DFT results

Crystal & Space group & System & experiment & Theory & Result \\
\hline
CsLaCdTe$_{3}$ & Cmcm, #63 & +1.5% uniaxial strain along [100] & CsLaCdTe3 (Cmcm): a = 4.639, b = 16.702, c = 12.168 Å (293 K, diffraction, on the paper's own axes); unstrained CsLaCdTe3 (orthorhombic, Cmcm): density 5.404 g/cm³ (calculated from X-ray cell) & HSE06 & unit-cell edge length a 4.758 angstrom; b-axis lattice constant 17.11 angstrom; c 12.24 angstrom; mass per unit volume 5.112 g/cm3; ⟨d$_{NN}$⟩ 3.091 angstrom; minimum distance from Cd to its nearest neighbors 2.811 angstrom \\
Pt$_{3}$NiZn & Cmcm, #63 & spins ferromagnetic & - & PBEsol & total magnetic moment per atom 0.18 μ_B/atom \\